DFT results

Q: What does DFT-PBEsol give for the (110) surface of Cu3Zn (#47) (thickness t = 4.2 Å)?
A: The calculated band gap is 0.00 eV.

Task: estimate the DFT-r2SCAN result for Ba2LaTaO6 (#12).
Answer: calculated band gap 4.14 eV

As measured, Al2O3 (C2/m) has a band gap of 7.4 eV (θ).
Task: estimate the LAK result for θ-Al2O3 (C2/m).
Answer: calculated band gap 5.78 eV

In the lab, SnSSe (alloy, P-3m1) shows a band gap of 1.59 eV (nanostructure, diffuse reflectance).
Q: What does PBE0@PBE give for an atomically thin sheet of SnSSe (#12) (1L)?
A: The calculated band gap is 2.34 eV.

In experiments on bulk NiAl (CsCl structure, Pm-3m), the band gap is 0 eV (metallic, no gap).
Q: What does DFT-PBEsol give for the (110) surface of beta-nickel monoaluminide (thickness t = 18.2 Å)?
A: The calculated band gap is 0.00 eV.

Task: estimate the HSE06@PBE result for Y4CaCdSe8 (#216).
Answer: calculated band gap 2.16 eV

Task: estimate the DFT (LDA) result for PdCo2Si6 (#164).
Answer: calculated band gap 0.00 eV

Task: estimate the DFT-PBE result for a (110)-cut slab of CdSe (cadmium selenide) (thickness ≈ 8 Å).
Answer: calculated band gap 0.00 eV

In the lab, WS2 (P63/mmc) shows a band gap of 1.35 eV (indirect).
Task: estimate the LDA (VWN) result for 2H-tungsten disulfide (#194).
Answer: calculated band gap 0.96 eV

Measurements on LiMgP (F-43m) find a band gap of 2.3 eV (cubic MgAgAs type (C1b, half-Heusler), powder, 300 K, UV-Vis diffuse reflectance).
Task: estimate the HSE06@PBE result for α-LiMgP.
Answer: calculated band gap 2.21 eV

Q: What does DFT-PBE give for β-Ge3N4 (P63/m)?
A: The calculated band gap is 1.82 eV.

Q: What does DFT-PBE give for Pb4S3Se (#166)?
A: The calculated band gap is 0.47 eV.

In experiments on bulk ZrS2 (C6, P-3m1), the band gap is 1.68 eV (indirect).
Task: estimate the PBE0@PBE result for the (010) surface of ZrS2 (P21/c) (12.7 Å film).
Answer: calculated band gap 2.39 eV

Q: What does DFT-HSE06 give for Al5InN6 (#12)?
A: The calculated band gap is 4.59 eV.

Task: estimate the DFT-HSE06 result for ScIn2AlN4 (#25).
Answer: calculated band gap 1.92 eV

Task: estimate the SCAN result for TaTiGe2Si2 (#22).
Answer: calculated band gap 0.00 eV

Experiment gives bulk AgAlSe2 (chalcopyrite, I-42d) a band gap of 2.55 eV.
Q: What does DFT-PBE give for the (110) surface of chalcopyrite silver aluminum selenide (thickness t = 4.3 Å)?
A: The calculated band gap is 2.59 eV.

In the lab, Ca2SnO4 (Pbam) shows a band gap of 5.05 eV.
Task: estimate the HSE06@PBE result for Ca2SnO4 (calcium orthostannate) (#55).
Answer: calculated band gap 4.46 eV

In experiments on bulk SiO2 (quartz, P3121), the band gap is 9.0 eV (approximate).
Q: What does DFT-PBEsol give for the (0001) surface of α-quartz silica (#152) (thickness t = 10.9 Å)?
A: The calculated band gap is 3.68 eV.

Experiment gives bulk RbBr (Fm-3m) a band gap of 7.7 eV (single crystal).
Q: What does DFT (LDA) give for the (110) surface of NaCl-type rubidium bromide (thickness t = 12.4 Å)?
A: The calculated band gap is 3.48 eV.

Experiment gives bulk HfS2 (P-3m1) a band gap of 2.02 eV (300 K, transmittance and thermoreflectance).
Task: estimate the r2SCAN+rVV10 result for a sheet of HfS2 (P63mc) (4 layers).
Answer: calculated band gap 1.38 eV

Task: estimate the SCAN result for ScAlN2 (P3m1).
Answer: calculated band gap 3.59 eV

As measured, bulk MgO (Fm-3m) has a band gap of 7.83 eV.
Task: estimate the PBE0@PBE result for the (110) surface of rock-salt magnesium oxide (thickness t = 7.5 Å).
Answer: calculated band gap 4.18 eV

Q: What does DFT-PBE give for the (001) surface of Co3Cu2 (#71) (thickness t = 19.0 Å)?
A: The calculated band gap is 0.00 eV.